First-principles data

At the r2SCAN level, a neutral Au vacancy in rhombohedral Zn4Cu2AuNi in R-3m, no. 166 (32-atom supercell, referenced to the pure elements) shows a formation energy E_f of 0.70 eV.
According to PBEsol, a (001)-oriented monoclinic Cr2Ti2C3 surface in C2/m, no. 12 (14.4 Å thick film) has a N(E) within ~0.2 eV of EF of 0.598 states/eV per atom, a spin polarization near the Fermi level of -0.55 % and a maximum spin magnetic moment on a single atom of 1.089 μB.
According to HSE06, a (110)-oriented tetragonal Ni2PtFe2Mn surface in P4mm, no. 99 (3.7 Å thick film) (remark: not the ground state; doubtful: the cells may be in different spin or electronic states, so their differences needn't come from the stated change) has a N(E) within ~0.2 eV of EF of 0.209 states/eV per atom, a spin polarization near the Fermi level of 3.09 % and a maximum spin magnetic moment on a single atom of 4.291 μB.
At the PBEsol level, Mg replacing Al in gamma AlTi (doped with 6.25% magnesium) shows a N(E) within ~0.4 eV of EF of 0.923 states/eV per atom.
According to PBEsol, a (100)-oriented tetragonal Ni2CoMn surface in I4/mmm, no. 139 (3.5 Å thick film) has a magnetic moment per atom of 1.77 Bohr magnetons per atom.
At the PBEsol level, tetragonal TiSn2O4 in P4_2/mbc, no. 135 shows a lattice parameter a of 8.478 angstrom and a unit-cell parameter c of 5.914 angstrom. Measurements on it find a = 8.492, c = 5.923 Å (X-ray diffraction).
According to PBEsol, a neutral vanadium vacancy in tetragonal V2LaSi2C in P4/mmm, no. 123 (24-atom supercell, referenced to the pure elements) has a formation energy E_f of 4.03 eV.
At the PBEsol level, a (010)-oriented orthorhombic Pd3As2 surface in Ibam, no. 72 (10.2 Å thick film) shows a N(E) within ~0.2 eV of EF of 0.473 states/eV per atom.
According to PBEsol, Mg replacing Zn in cubic ZnNi4U in F-43m, no. 216 (substituted fraction x = 1/4) has an energy of substitution of 0.26 eV.
According to r2SCAN, monoclinic AlGa5P4Sb2 in Cm, no. 8 has a Ga–neighbour distance averaged over the 4 closest atoms of 2.459 angstrom.
At the mBEEF level, a neutral Al vacancy in cubic AlMn4Hf in F-43m, no. 216 (24 atoms/cell) (remark: doubtful) shows a total magnetic moment per cell of 11.54 μB and a maximum spin magnetic moment on a single atom of 0.923 μB.
According to PBEsol, Sc replacing Hf (14-fold site) in trigonal Hf6BGe2 in P31m, no. 157 (substituted fraction x = 1/18) has an energy of substitution of 0.35 eV.
At the SevenNet-0 (machine-learned potential) level, a (010)-oriented monoclinic Bi5Y6Te surface in C2/m, no. 12 (19.8 Å thick film) shows a surface energy γ of 0.75 J m⁻².
According to HISS, the (100) surface of MnCo5Ga2 in I4/mmm (10.0 Å film) has a N(E) within ~0.2 eV of EF of 0.215 states/eV per atom, a spin polarization near the Fermi level of 15.49 % and a maximum spin magnetic moment on a single atom of 4.218 μB.
At the PBEsol level, a (100)-oriented tetragonal AlGa3Ba surface in I4mm, no. 107 (6.8 Å thick film) shows a workfunction of 3.68 eV.
According to r2SCAN+SOC, tetragonal Ga2ZnSc3 in P4/mmm, no. 123 has a N(E) within ~0.4 eV of EF of 0.518 states/eV per atom.
According to MACE-MPA-0 (machine-learned potential), a (100)-oriented monoclinic SnRhY2 surface in P2_1/m, no. 11 (17.4 Å thick film) has a surface energy γ of 0.88 J m⁻².
At the PBEsol level, the (100) surface of InP in P42/mnm (10.8 Å film) shows an electron affinity of 4.15 eV. As measured, InP (F-43m) has an electron affinity of 4.3 eV ((100) face, cleaned and annealed surface, UV photoemission).
According to PBEsol+DMFT, orthorhombic Co3PtSi2 in Pmc2_1, no. 26 has a calculated Eg of 0.00 eV.
According to HSE06, a neutral Zn-on-As antisite (next to 1 Hf, 2 La and 3 Zn) in LaZnHfAs3 in P21/m (24-atom cell) has a N(E) within ~0.4 eV of EF of 0.208 states/eV per atom.
According to PET-MAD-S 1.6 (machine-learned potential), Ti6CuAl2 in P-62m has a C44 of 64.74 GPa, a highest phonon frequency at q = 0 for the cell used in the calculation of 377.2 cm⁻¹, an isotropic Poisson ratio (VRH) of 0.278, a polycrystalline longitudinal sound velocity of 6.496 km s⁻¹, a speed of sound (shear waves, polycrystal) of 3.603 km s⁻¹ and a θD^el of 470.0 K.
According to mBEEF, a neutral Li interstitial in RbAgPtF6 in P312 (27-atom cell) (remark: doubtful) has a total magnetic moment per cell of 0.482 μB and a maximum spin magnetic moment on a single atom of 0.098 μB.
According to HSE06, orthorhombic NiCoTi2Si2 in Pmc2_1, no. 26 has a calculated Eg of 0.00 eV.
According to r2SCAN, monoclinic PdPtBa2 in P2_1/m, no. 11 has a volume of 30.0 Å³ per atom.
At the r2SCAN level, a (110)-oriented orthorhombic NiYLa2 surface in Pnma, no. 62 (8.6 Å thick film) (remark: doubtful: it includes the strain energy of another functional's geometry) shows a surface energy γ of 0.89 J m⁻².
At the v2-sregTM level, a (10-10)-oriented NiAs-type NiPo surface (14.4 Å thick film) shows a workfunction of 4.37 eV.
At the r2SCAN level, a (001)-oriented monoclinic Ni2HfTe3 surface in C2/m, no. 12 (21.3 Å thick film) shows a workfunction of 4.71 eV.
According to PBEsol+SOC, Te substituting for Zn (6-fold site) in Zn2TiO4 in P4322 (1 in 8) (remark: doubtful: the moment doesn't fit the electron count, so bands are partly filled on this k-mesh) has a calculated max. energy gap near EF of 1.333 eV and a calculated energy gap between occupied and unoccupied states of 0.000 eV. Measurements on undoped Zn2TiO4 (cubic inverse spinel, Fd-3m) find an optical gap of 3.44 eV (direct Tauc plot, phase assigned within multiphase powder, diffuse reflectance Tauc plot).
At the HSE06 level, rhombohedral ZrCaP2 in R3m, no. 160 shows a calculated Eg of 0.00 eV.
According to rVV10, ZrTiSe2Te2 in P2/m has a min. optical phonon freq. at Γ (imag. as negative) of -71.25 cm⁻¹.
At the SevenNet-l3i5 (machine-learned potential) level, the (11-20) surface of Ti6Ta2Mo in P-3 (7.8 Å film) (remark: doubtful) shows a surface energy γ of 1.59 J m⁻².
According to PET-OMat-S (machine-learned potential), the (010) surface of Ti5V3C2N2 in Cm (6.8 Å film) has a surface energy γ of 2.19 J m⁻².